DFT results

Task: estimate the r2SCAN result for I4 In1 Rb3 (Cmmm, orthorhombic).
Answer: lattice constant a 10.33 Å, lattice constant b 14.60 Å, lattice constant c 5.166 Å, density 3.747 g/cm³ and mean distance to the nearest neighbour 3.615 Å

Q: What does HSE06 give for Hg3 Mg1 S3 Te1 (Pmn2$_1$, orthorhombic)?
A: The lattice constant a is 8.489 Å, the lattice constant b is 7.400 Å, the lattice constant c is 6.952 Å, the density is 6.463 g/cm³ and the mean distance to the nearest neighbour is 2.545 Å.

Task: estimate the PBEsol result for Ag5 Sn1 (C2, monoclinic).
Answer: lattice constant a 8.792 Å, lattice constant b 5.049 Å, lattice constant c 5.612 Å, density 10.36 g/cm³, mean distance to the nearest neighbour 2.896 Å and β of the conventional cell 122.1 °

Task: estimate the PBEsol result for O8 P2 Sr1 Ta1 (C2/m, monoclinic).
Answer: lattice constant a 8.240 Å, lattice constant b 5.323 Å, lattice constant c 7.403 Å, density 4.696 g/cm³, mean distance to the nearest neighbour 1.660 Å and β of the conventional cell 92.84 °

Q: What does r2SCAN+rVV10 give for Se8 Te3 W1 (R$\bar{3}$m, rhombohedral) (at 3 GPa)?
A: The lattice constant a is 7.779 Å, the lattice constant c is 17.25 Å, the density is 6.604 g/cm³, the mean distance to the nearest neighbour is 2.628 Å, the shortest distance from Te to its first shell of neighbours is 2.781 Å and the longest distance from Te to its first shell of neighbours is 2.782 Å.

Task: estimate the HSE06 result for InGaS2Se (Cm) (+1.5% biaxial strain in the (001) plane).
Answer: lattice constant a 13.38 Å, lattice constant b 3.891 Å, lattice constant c 5.541 Å, density 4.171 g/cm³, mean distance to the nearest neighbour 2.371 Å and shortest distance from S to its first shell of neighbours 2.327 Å

Task: estimate the r2SCAN result for Ge1 Pt1 Te1 (P2$_1$3, cubic).
Answer: lattice constant a 6.296 Å, density 10.52 g/cm³, mean distance to the nearest neighbour 2.580 Å and mean distance from Te to its 4 nearest neighbours 2.692 Å

Task: estimate the r2SCAN result for Cl4 In2 Rb1 Tl1 (P2/m, monoclinic) (+2.4% (010) biaxial strain).
Answer: lattice constant a 8.093 Å, lattice constant b 4.450 Å, lattice constant c 8.098 Å, density 3.994 g/cm³, mean distance to the nearest neighbour 3.216 Å and shortest distance from In to its first shell of neighbours 3.196 Å

Q: What does r2SCAN give for Mg1 Te2 Zn1 (P$\bar{4}$m2, tetragonal) (-1.2% uniaxial deformation along [001])?
A: The lattice constant a is 4.451 Å, the lattice constant c is 6.261 Å, the density is 4.617 g/cm³, the mean distance to the nearest neighbour is 2.696 Å, the shortest distance from Te to its first shell of neighbours is 2.670 Å and the longest distance from Te to its first shell of neighbours is 2.773 Å.

Q: What does r2SCAN+D3(BJ) give for Cu2 S3 Te1 V1 (Cm, monoclinic) (-0.75% (001) biaxial strain)?
A: The lattice constant a is 7.479 Å, the lattice constant b is 7.790 Å, the lattice constant c is 5.207 Å, the density is 4.412 g/cm³, the mean distance to the nearest neighbour is 2.239 Å and the shortest distance from Te to its first shell of neighbours is 2.538 Å.

Q: What does r2SCAN give for As1 La2 O2 Sb1 Zn2 (P4mm, tetragonal)?
A: The lattice constant a is 4.158 Å, the lattice constant c is 9.368 Å, the density is 6.535 g/cm³ and the mean distance to the nearest neighbour is 2.500 Å.

Q: What does HSE06 give for Hg2 S3 Se3 Zn4 (P3m1, trigonal) (+1% uniaxial deformation along [0001])?
A: The lattice constant a is 4.035 Å, the lattice constant c is 20.08 Å, the density is 5.839 g/cm³, the mean distance to the nearest neighbour is 2.422 Å, the shortest distance from Zn to its first shell of neighbours is 2.344 Å and the longest distance from Zn to its first shell of neighbours is 2.481 Å.

Task: estimate the r2SCAN result for As1 In4 P2 Sb1 (P3m1, trigonal).
Answer: lattice constant a 4.315 Å, lattice constant c 14.23 Å, density 5.195 g/cm³, mean distance to the nearest neighbour 2.615 Å, shortest distance from Sb to its first shell of neighbours 2.744 Å and longest distance from Sb to its first shell of neighbours 2.833 Å

Task: estimate the r2SCAN result for Cd1 Te1.
Answer: lattice constant a 6.558 Å, density 5.653 g/cm³, mean distance to the nearest neighbour 2.840 Å and mean distance from Cd to its 4 nearest neighbours 2.840 Å
In experiments on it, a = 6.481 Å (cubic) and the density is 5.86 g/cm³ (300 K).

Task: estimate the r2SCAN result for La2IrNi2 (Immm).
Answer: lattice constant a 4.595 Å, lattice constant b 4.943 Å, lattice constant c 8.662 Å, density 9.916 g/cm³ and mean distance to the nearest neighbour 2.654 Å

Task: estimate the r2SCAN+D3(BJ) result for Mo1 Re1 S6 Ti1 (Cm, monoclinic) (at 1.5 GPa).
Answer: lattice constant a 15.03 Å, lattice constant b 3.175 Å, lattice constant c 6.966 Å, density 5.552 g/cm³, mean distance to the nearest neighbour 2.380 Å and shortest distance from Ti to its first shell of neighbours 2.379 Å

Q: What does r2SCAN give for O3 Sr1 Ti1 (P2$_1$/m, monoclinic) (+1.5% uniaxial deformation along [001])?
A: The lattice constant a is 5.798 Å, the lattice constant b is 3.839 Å, the lattice constant c is 7.954 Å, the density is 3.701 g/cm³, the mean distance to the nearest neighbour is 1.956 Å and the shortest distance from Ti to its first shell of neighbours is 1.751 Å.
As measured, unstrained O3 Sr1 Ti1 (Pm-3m) has a density of 5.1 g/cm³.

Task: estimate the HSE06+D3 result for Be1 S1 (R$\bar{3}$m, rhombohedral).
Answer: lattice constant a 5.962 Å, lattice constant b 3.443 Å, lattice constant c 6.406 Å, density 2.182 g/cm³, mean distance to the nearest neighbour 2.076 Å and mean distance from S to its 4 nearest neighbours 2.102 Å
When Be1 S1 (ZnS type, F-43m) is measured, the density is 2.36 g/cm³.

Q: What does HSE06 give for Al1 In1 N5 Sc3 (I4mm, tetragonal)?
A: The lattice constant a is 3.155 Å, the lattice constant c is 22.21 Å, the density is 5.207 g/cm³ and the mean distance to the nearest neighbour is 2.127 Å.

Task: estimate the r2SCAN result for O4 Si1 Zn2 (I$\bar{4}$2m, tetragonal) (at 3 GPa).
Answer: lattice constant a 4.698 Å, lattice constant c 7.628 Å, density 4.396 g/cm³, mean distance to the nearest neighbour 1.722 Å, shortest distance from Si to its first shell of neighbours 1.628 Å and longest distance from Si to its first shell of neighbours 1.628 Å
In the lab, O4 Si1 Zn2 (willemite, R-3) at ambient pressure shows a density of 4.04 g/cm³ (specific gravity of natural mineral).

Q: What does r2SCAN give for Ca1 F6 Na1 Rb2 (Fm$\bar{3}$m, cubic) (at 12 GPa)?
A: The lattice constant a is 8.289 Å, the density is 4.059 g/cm³, the mean distance to the nearest neighbour is 2.222 Å, the shortest distance from Na to its first shell of neighbours is 2.036 Å, the longest distance from Na to its first shell of neighbours is 2.036 Å and the change in volume is -17.81 %.

Task: estimate the PBEsol result for Co4 Fe1 Ga3 (P4/mmm, tetragonal).
Answer: lattice constant a 2.836 Å, lattice constant c 11.31 Å, density 9.140 g/cm³ and mean distance to the nearest neighbour 2.446 Å

Q: What does r2SCAN give for fluorite-type CoSi$_2$ (Fm$\bar{3}$m, cubic)?
A: The lattice constant a is 5.312 Å, the density is 5.100 g/cm³, the mean distance to the nearest neighbour is 2.300 Å and the mean distance from Si to its 4 nearest neighbours is 2.300 Å.
As measured, it has a = 5.365 Å and a density of 4.95 g/cm³ (cubic).

Task: estimate the HSE06 result for Bi1 Rb2 S4 Y1 (P2/m, monoclinic) (at 4 GPa).
Answer: lattice constant a 6.981 Å, lattice constant b 4.000 Å, lattice constant c 7.784 Å, density 4.772 g/cm³, mean distance to the nearest neighbour 2.857 Å and mean distance from the Y site to its 6 nearest neighbours 2.731 Å